Computed values

## In4Ga3P2As5 in R3m, rhombohedral, (0001) plane strained biaxially by -2.4%
PBE results
V/N: 25.3 A^3/atom

## Ba2PbSnO6 in P4/mmm, tetragonal, uniaxial strain ∥ [100]: -0.75%
MACE-MPA-0 (machine-learned potential) results
strain energy per atom: 0.452 meV/atom
σ_uniaxial (tensile > 0): -1.242 GPa

## NbAu in P4/nmm, on the lattice of NbW
PBE results
near-Fermi-level density of states (DOS, window half-width ≈ 0.2 eV): 0.664 states/eV per atom

## cubic strontium tin oxide
PBEsol results
crystallographic density D_x: 6.284 g/cm^3
measured: SrSnO3 (orthorhombic, Pnma): density 6.56 g/cm³ (powder, X-ray density)

## Cr3Hf3C4 in P-3m1, trigonal, P = 5 GPa
PBEsol results
remark: doubtful
max. atomic spin moment m_s: 1.759 Bohr magnetons

## B2 ruthenium monoaluminide in Pm-3m, cubic, uniaxial strain ∥ [110]: +2.4%
PBEsol results
remark: without LO-TO splitting
ω_max(Γ): 334 cm^-1

## K2CdSe2O6 in R-3m, rhombohedral
PBE results
remark: without LO-TO splitting
ω_max(Γ): 774 cm^-1

## cubic stannous telluride
PBE results
remark: doubtful: so small a gap may close between the k-points
calculated energy gap: 0.07 eV
measured: band gap 0.2 eV

## ordered SnS1.6Se0.4 in P3m1, trigonal
PBE+D3(BJ) results
a: 3.698 Å
cell length c: 29.16 Å
crystallographic density D_x: 4.847 g/cm^3
average nearest-neighbor distance ⟨d_NN⟩: 2.603 Å

## gallium bismide in Pm-3m, cubic
PBE results
near-Fermi-level density of states (DOS, window half-width ≈ 0.2 eV): 0.546 states/eV per atom

## WC-type niobium(III) nitride, (10-10) plane strained biaxially by -1.2%
PBE results
cell length c: 2.846 Å
crystallographic density D_x: 8.262 g/cm^3
average nearest-neighbor distance ⟨d_NN⟩: 2.216 Å
shortest bond length from Nb to its first coordination sphere: 2.216 Å
maximum distance from Nb to its first-shell neighbors: 2.229 Å
strain component in the direction normal to (10-10): 0.720 %
measured: unstrained NbN (WC type, P-6m2): a = 2.95, c = 2.772 Å (N-deficient, NbN0.80-NbN0.90); unstrained NbN (δ, cubic, Fm-3m): density 8.3 g/cm³

## FeCoNi in P3m1, trigonal
LDA results
magnetic moment: 1.53 Bohr magnetons per atom
measured: Fe0.3333Co0.3333Ni0.3333 (alloy, Fm-3m): saturation moment per atom 1.7 μB (5 K, SQUID magnetometry)